Calculated properties

Formula  Symmetry  Case  Method  Remark  Result  expt.
chalcopyrite AlCuSe₂  #122  tin-on-selenium substitution (SnSe), substitution level 1/16  r²SCANh  -  theoretical largest spacing between adjacent energy levels near the Fermi level 0.673 eV; theoretical electronic gap between occupied and empty levels 0.000 eV; net magnetic moment of the simulation cell (spin only) 0.000 μB; highest spin magnetic moment among all atomic sites 0.000 μB  undoped AlCuSe2 (I-42d): band gap 2.67 eV (direct)
Ca2TiO4  Fddd  neutral Xe interstitial, 28-atom cell  hybrid DFT (HSE06)  -  theoretical largest spacing between adjacent energy levels near the Fermi level 5.191 eV; theoretical electronic gap between occupied and empty levels 5.191 eV  -
MgS₂Se₂Zn₃  #160  neutral vacancy on the sulfur sublattice (VS) (next to 4 Zn), 32-atom simulation cell  WC  -  theoretical largest spacing between adjacent energy levels near the Fermi level 1.732 eV; theoretical electronic gap between occupied and empty levels 1.732 eV  -
As₃Ga₇N₂P₂  #1  neutral nitrogen antisite on the phosphorus site (NP) (site 1 of 2), 28-atom simulation cell  hybrid DFT (HSE06)  -  theoretical largest spacing between adjacent energy levels near the Fermi level 0.710 eV; theoretical electronic gap between occupied and empty levels 0.710 eV  -
famatinite-type In₀.₂₅Ga₀.₇₅N  -  -  hybrid DFT (HSE06)  -  theoretical largest spacing between adjacent energy levels near the Fermi level 2.171 eV; theoretical electronic gap between occupied and empty levels 2.171 eV  In0.25Ga0.75N (alloy, wurtzite, P63mc): band gap 2.71 eV (film, spectroscopic ellipsometry)
In2GaSe3  C2/m  Hg substituting for In (next to 1 In and 3 Se), 1 in 12  HSE06+D3(BJ)  -  theoretical largest spacing between adjacent energy levels near the Fermi level 1.418 eV; theoretical electronic gap between occupied and empty levels 0.000 eV  -
ordered Sn₀.₂₅Ge₀.₇₅O₂  #12  -  DFT (PBEsol)  -  theoretical largest spacing between adjacent energy levels near the Fermi level 1.223 eV; theoretical electronic gap between occupied and empty levels 1.223 eV  -
BGa₄InP₆  #1  -  hybrid DFT (HSE06)  -  theoretical largest spacing between adjacent energy levels near the Fermi level 1.357 eV; theoretical electronic gap between occupied and empty levels 1.357 eV  -
Br₆NaRb₂Sc  #87  neutral hydrogen interstitial (Hᵢ), 30-atom simulation cell  DFT (r2SCAN)  -  theoretical largest spacing between adjacent energy levels near the Fermi level 2.897 eV; theoretical electronic gap between occupied and empty levels 2.897 eV  -
Cu₃Ga₃Se₂Te₄  #5  lead-on-copper substitution (PbCu) (site 1 of 3), substitution level 1/6  DFT (r2SCAN)  -  theoretical largest spacing between adjacent energy levels near the Fermi level 0.345 eV; theoretical electronic gap between occupied and empty levels 0.000 eV  -
ordered In₀.₆₂₅Al₀.₃₇₅N  #6  -  hybrid DFT (HSE06)  -  theoretical largest spacing between adjacent energy levels near the Fermi level 1.925 eV; theoretical electronic gap between occupied and empty levels 1.925 eV  -
wurtzite GaAs  P63mc  Sb substituting for Ga, 1 in 18  hybrid DFT (HSE06)  doubtful  theoretical largest spacing between adjacent energy levels near the Fermi level 0.465 eV; net magnetic moment of the simulation cell (spin only) 0.000 μB  undoped GaAs (sphalerite, F-43m): band gap 1.43 eV (at Γ)
CuO₆Y₃  #2  -  hybrid DFT (HSE06)  -  theoretical largest spacing between adjacent energy levels near the Fermi level 2.898 eV; theoretical electronic gap between occupied and empty levels 2.336 eV  -
cinnabar-type HgSe  -  silicon-on-selenium substitution (SiSe), substitution level 1/12  r²SCAN+D3(BJ)  -  theoretical largest spacing between adjacent energy levels near the Fermi level 0.428 eV; theoretical electronic gap between occupied and empty levels 0.231 eV  undoped HgSe (F-43m): band gap 0.0 eV (zero-gap material)
HfPtS₆Zr  #156  arsenic-on-sulfur substitution (AsS) (site 5 of 6), substitution level 1/24  HSE06+D3(BJ)  -  theoretical largest spacing between adjacent energy levels near the Fermi level 0.487 eV; theoretical electronic gap between occupied and empty levels 0.487 eV; net magnetic moment of the simulation cell (spin only) 1 μB; highest spin magnetic moment among all atomic sites 0.226 μB  -
Au₂Cs₃P₂Rb  #6  -  hybrid DFT (HSE06)  -  theoretical largest spacing between adjacent energy levels near the Fermi level 1.238 eV; theoretical electronic gap between occupied and empty levels 1.238 eV  -